{"formula": "orthorhombic Ba₂Pd₃SiZn₄", "sg": "C222, No. 21", "xc": "PET-OMat-S (machine-learned potential)", "softest optical mode frequency at q = 0 (negative if unstable) [1/cm]": -32.95}
{"formula": "rhombohedral ordered Hg₀.₄Cd₀.₆S₀.₆Se₀.₄", "sg": "R3m, No. 160", "xc": "r2SCAN", "formation energy per atom [eV atom⁻¹]": -0.5}
{"formula": "Co2AlInO8", "sg": "P-1", "case": "no spin", "xc": "OFR2", "density of states within about 0.4 eV of the Fermi energy [states/eV per atom]": 0.817}
{"formula": "rock-salt mercuric telluride", "sg": "Fm3̄m, No. 225", "case": "under an applied pressure of 4 GPa", "xc": "HSE06", "volume [Å³/atom]": 26, "measured": "HgTe (F-43m) at ambient pressure: volume = 33.85 Å³/atom (diffraction)"}